Within PBEsol, with the gap widened to HSE06's, 4H-ZnS [P63mc] is found to have an electronic dielectric constant with a scissor shift to the HSE06 band gap of 5.2 and a static relative permittivity εr with the bandgap opened to match HSE06 of 8.4. Within an optimally tuned hybrid with spin-orbit coupling, scheelite-type potassium perrhenate is found to have a calculated Eg of 7.2 eV. YBiCr2O8 [F222] was studied in r2SCAN+U, where its atomic volume equals 14 A^3/atom. Within Ziman's formula (on r2SCAN's electron-phonon coupling, with PBEsol's spin-orbit correction), Sc₁₀Ge₃Sb₃ [P6̄2m] is found to have a temperature coefficient of the phonon-limited resistivity at 300 K (r2SCAN, with any spin-orbit correction) of 0.368 % per K. Within r2SCAN, Pd2MnIn [Fm-3m] is found to have a ratio of the two largest principal plasma energies (smaller/larger) of 1, a fraction of incident solar radiation absorbed by a flat surface of 33 %, a daylight transmittance at a film thickness of 10 nm of 47 %, a Q_LSP (−ε′/ε″) at 633 nm of 0.66, a reflectivity R(λ = 633 nm) of 55 % and a polarization contrast in reflectance at 633 nm of 0 points. Within r2SCAN, SrTiN2 [P4/nmm] (remark: without LO-TO splitting) is found to have an ω_max(Γ) of 824 cm-1. CdI2-type nickel dioxide was studied in r2SCAN+U+rVV10, where its r2SCAN+U Boltzmann-transport lattice thermal conductivity κl along the highest-κ direction at 300 K equals 416.44 W m⁻¹ K⁻¹ and its κL enhancement in the isotopically pure crystal at 300 K (r2SCAN+U+vdW) equals 21.8 %. Within r2SCAN, the (112̄0) face of BaSr₂Au₂ [R3̄] (remark: perhaps lowered by a distortion) is found to have a surface energy per unit area of 0.5 J m-2. Within r2SCAN+U, CaCoF₆ [R3̄] (temperature: 300, grain: 20) is found to have a four-phonon contribution to the total scattering rate of heat-carrying phonons at 300 K (BTE, r2SCAN+U) of 27.2 % and a thermal-conductivity-weighted median phonon mean free path Λ50 at 300 K (Boltzmann transport, r2SCAN with Hubbard U) of 13.0 nm. TlI (thallium iodide) [Fm3̄m] was studied in HSE06, with r2SCAN's spin-orbit correction, where its calculated photodiode band gap equals 2.21 eV. Bi₂WO₆ (bismuth tungstate) [Aea2] was studied in HSE06, where its calculated minimum direct band gap equals 3.55 eV, its density equals 9.11 g/cc and its E_hull (compound itself excluded from the hull) equals -37 meV/atom. Measurements on Bi2WO6 (Pca21) find a density of 9.5 g/cm³. Within r2SCAN, for the best-conducting or the mean polarisation, Sc₃NCl₃ [R3̄] (remark: above a zero of ε1 at 0.73 eV that is too damped to count) is found to have an energy of the first plasmon for the polarisation of highest conductivity or averaged over polarisations of 2.00 eV. U2N2Te [I4/mmm] was studied in r2SCAN, where its atomic volume equals 19 A^3/atom. Experiment gives U2N2Te (I4/mmm) a volume of 19.80 Å³/atom (diffraction). Within r2SCAN, YZrSb [I4/mmm] is found to have an atomic volume of 25 A^3/atom. The (001) face of NiGa₅ [I4/mcm] (nonmagnetic calculation) was studied in r2SCAN, where its surface energy per unit area equals 0.9 J m-2. Within G0W0 with spin-orbit coupling, Hf₃SnO₈ [P2] is found to have a calculated Eg of 6.0 eV. The (130) surface of β-WB [Cmcm] was studied in r2SCAN, where its surface energy per unit area equals 2.5 J m-2. Ba₆Ti₇Ta₉O₄₂ [P3] (wavelength: 633, thickness: 10) was studied in r2SCAN, where its polarization contrast in reflectance at 633 nm equals 1 points, its ⟨σ_abs⟩/V over the 400–700 nm band for a small sphere in H₂O equals 0.3 μm² per μm³, its ⟨σ_abs⟩/V over the 700–1350 nm band for a small sphere in H₂O equals 0.44 μm² per μm³ and its mean imaginary relative permittivity ε″ due to interband transitions in the 800–2500 nm range equals 0.3. Within G₀W₀@r2SCAN (with r2SCAN's spin-orbit coupling added), HfSnS₃ [Pnma] is found to have a smallest direct bandgap in single-shot GW (G₀W₀) with spin–orbit effects of 1.70 eV and a calculated offset of the smallest direct gap above the band gap in G0W0 with SOC of 0.01 eV. Cu₂SiTe₃ [Cc] was studied in Boltzmann equation in r2SCAN+rVV10, where its max/min LTC anisotropy at 300 K (DFT-r2SCAN + BTE) equals 1.07, its minimum principal component of κph(300 K) from the BTE at the r²SCAN level equals 6.76 W m⁻¹ K⁻¹, its mean phonon Γ/ω at 300 K (r2SCAN BTE) equals 1.22 %, its orientation-averaged phonon thermal conductivity at 300 K from r²SCAN Boltzmann transport calculations equals 6.95 W m⁻¹ K⁻¹ and its average κ_lat (r2SCAN+vdW, 300 K, grain size 20 nm) equals 1.67 W m⁻¹ K⁻¹. ordered Bi₂Te₁.₅S₁.₅ [R3m] was studied in HSE06, where its calculated minimum direct band gap equals 0.76 eV. In experiments on Bi2Te1.5S1.5 (alloy, R-3m), the band gap is 0.2 eV (ARPES at 10-80 K). Cd₂ScSbO₆ [P2₁/c] was studied in r2SCAN, where its atomic volume equals 12 A^3/atom. Within phonons alone in PBEsol, with the spins held in order, at 300 K, fcc Fe₂₃B₆ is found to have a phonon-limited electron mean free path at 300 K of 2.6 nm and a ρph(300 K) of 105.29 μΩ-cm. The (211) surface of L12 Ni3Pt [Pm-3m] was studied in r2SCAN, where its surface energy per unit area equals 2.2 J m-2. chalcopyrite BeSiAs₂ (temperature: 600) was studied in r2SCAN, where its lattice thermal conductivity along the c axis at 600 K (BTE, r2SCAN) equals 49.33 W m⁻¹ K⁻¹. Mg₅CdO₆ [P3̄m1] (temperature: 900, bands: hse06, carriers: electrons, doping: 19) was studied in strained cells' levels (r2SCAN, without spin-orbit coupling), where its electron deformation potential equals 3.3 eV. Within r2SCAN, Zn₂SnSiSb₄ [I4̄] is found to have an atomic volume of 29 A^3/atom. Within r2SCAN+rVV10, La₂CuBi₄ [P4̄m2] is found to have a magnetization M of 0.0 μ_B/atom. The (101̄2) face of CsSc(SO₄)₂ [P3̄m1] was studied in r2SCAN+rVV10, where its surface energy per unit area equals 0.4 J m-2. Within r2SCAN+rVV10, Nd₃Cu₃Sb₄ [I4̄3d] is found to have a ΔEf of -0.9 eV/atom. Within r2SCAN, the (001) face of InGaTe [Imma] is found to have a surface energy per unit area of 0.2 J m-2. HfNbInC [P6₃mc] was studied in r2SCAN, where its density equals 9.99 g/cc, its E_hull (compound itself excluded from the hull) equals 2 meV/atom, its cohesive energy equals 6.38 eV/atom and its density of states at the Fermi level equals 0.28 per eV per atom.